DFT results

C$_4$Cl$_6$ (R$\bar{3}$m) (at 4.5 GPa) was studied in HSE06+D3, where its unit-cell edge length a equals 8.748 Å, its cell length c equals 8.234 Å, its crystal density equals 2.380 g/cm3, its mean distance to the closest neighbouring atom equals 1.583 Å and its average first-shell bond length around the Cl site equals 1.753 Å.
Within HSE06, lead metastannate (PbSnO$_3$) (I4/mcm) (-1.5% biaxial strain in the (001) plane) is found to have a calculated band gap of 3.09 eV. When unstrained PbSnO3 (Fd-3m) is measured, the band gap is 2.8 eV (powder, UV-vis diffuse reflectance).
Within TM, Ta$_2$Ru$_4$NiPt (P4/mmm) is found to have a mean density of states in a window of roughly ±0.2 eV centred on E$_F$ of 0.818 states/eV per atom.
Within r2SCAN, C$_{30}$H$_{16}$N$_9$ (P$\bar{1}$) is found to have a total magnetic moment per atom of 0.02 μ_B/atom.
Mn$_2$GeBr$_6$ (P$\bar{3}$1m) (P-31m order with 67% unlike pairs) was studied in revM06, where its calculated band gap equals 5.39 eV.
ScSnH$_5$ (Immm) was studied in PBEsol, where its V/N equals 12.7 Å^3/atom.
Within PET-MAD-S 1.6 (machine-learned potential), barium ruthenate (BaRuO$_3$) (P6$_3$mc) (-3% biaxial strain in the (10-10) plane) is found to have a V/N of 14.1 Å^3/atom. In experiments on unstrained BaRuO3 (R-3m), the volume is 13.78 Å³/atom (diffraction).
EuHgPb (P6$_3$mc) was studied in r2SCAN, where its mean density of states in a window of roughly ±0.2 eV centred on E$_F$ equals 0.332 states/eV per atom, its spin polarization near E$_F$ equals 75.10 % and its maximum atom-resolved spin moment equals 6.564 μB.
Nb$_4$Fe$_5$Ge (P4/mmm) was studied in LDA, where its mean density of states in a window of roughly ±0.2 eV centred on E$_F$ equals 0.941 states/eV per atom, its spin polarization near E$_F$ equals 51.04 % and its maximum atom-resolved spin moment equals 1.101 μB.
Within PBEsol, Nb$_2$In (I4/mmm) is found to have a Debye temperature from elastic wave velocities of 344.3 K.
Within MS0, HgAl$_4$P$_4$Te (R3m) is found to have a V/N of 22.7 Å^3/atom.
plutonium monoantimonide (PuSb) (Fm$\bar{3}$m) was studied in HSE06, where its total magnetic moment per atom equals 2.54 μ_B/atom. Experimentally, it has a saturation moment per atom of 0.335 μB (magnetization along the easy [100] axis).
MnRhAsO (Pmmn) (spins parallel) was studied in PBEsol, where its unit-cell edge length a equals 3.915 Å, its lattice parameter b equals 3.915 Å, its cell length c equals 8.869 Å, its crystal density equals 6.077 g/cm3 and its mean distance to the closest neighbouring atom equals 2.205 Å.
SrPdSb (P6$_3$/mmc) was studied in r2SCAN+SOC, where its ΔE$_f$ equals -1.00 eV/atom.
cadmium metatantalate (CdTa$_2$O$_6$) (P4$_2$/mnm) was studied in PBEsol, where its bulk modulus B equals 197 GPa.
Within PET-OMat-S (machine-learned potential), MgIn2SnN4 (I-42m) (on the lattice of MgIn2GeN4) is found to have a Voigt–Reuss–Hill shear modulus of 55.80 GPa, a Hill-averaged Young's modulus of 150.8 GPa, an elastic tensor component C$_{11}$ of 216.0 GPa, an elastic tensor component C$_{12}$ of 145.5 GPa, an elastic tensor component C$_{13}$ of 150.6 GPa and an elastic tensor component C$_{33}$ of 194.8 GPa.
Within r2SCAN, Ti3SiB (Cmcm) is found to have a V/N of 14.2 Å^3/atom.
Within RPA@r2SCAN, MgZrPd$_2$ (P6$_3$/mmc) is found to have a relative total energy (Fm$\bar{3}$m phase taken as zero) of 36.90 meV/atom.
TaWMoS6 (Cm) (+2% biaxial strain in the (001) plane) was studied in rev-vdW-DF2, where its V/N equals 18.8 Å^3/atom.
Within r2SCAN, Pd$_8$AgAu (P2/m) (on the lattice of Cu8AgAu) is found to have a bulk modulus B of 415 GPa.
Within GW (G₀W₀@HSE06), In2Sb4O8BrCl (I4/mmm) is found to have a calculated band gap of 2.27 eV.
Ag$_7$Al (I4/mmm) was studied in EAM (force field), where its lowest optical phonon frequency at Γ (imaginary shown as negative) equals 76.19 cm^-1.
Within PBEsol, ScB$_4$Sb$_5$ (I$\bar{4}$) is found to have a V/N of 20.7 Å^3/atom.
Au$_3$AsSe$_4$ (P$\bar{4}$3m) was studied in LDA, where its V/N equals 24.5 Å^3/atom.
Within HSEsol, sulfur (S) (Cmcm) (at 4.5 GPa) is found to have a calculated band gap of 1.36 eV. When S (Fddd) at ambient pressure is measured, the band gap is 2.65 eV (direct).
Hf$_4$Cu$_3$ (I4/mmm) was studied in SOGGA, where its V/N equals 16.9 Å^3/atom.
NaAg2AlCl6 (R3) (+0.8% (10-10) biaxial strain) was studied in HSE06, where its calculated direct band gap equals 4.370 eV.
Ca2GeS4 (P21/m) (-2.4% uniaxial strain along [001]) was studied in r2SCAN, where its calculated direct band gap equals 2.641 eV.
Within HSE06, ordered Ba$_{0.5}$Sr$_{0.5}$AlF$_5$ (Imm2) is found to have a calculated direct band gap of 7.670 eV.
Within TASK, H$_6$SeSBr$_2$ (R3m) (+0.5% biaxial strain in the (0001) plane) is found to have a calculated direct band gap of 5.579 eV.
Within PBEsol, W4IrRhAl6 (P-3m1) is found to have a V/N of 14.3 Å^3/atom.
Ru$_8$Ge (I4/mmm) was studied in r2SCAN, where its crystal density equals 11.82 g/cm3, its mean distance to the closest neighbouring atom equals 2.600 Å, its unit-cell edge length a equals 8.069 Å, its cell length c equals 3.803 Å and its mean Ru-site bond distance (CN = 12) equals 2.684 Å.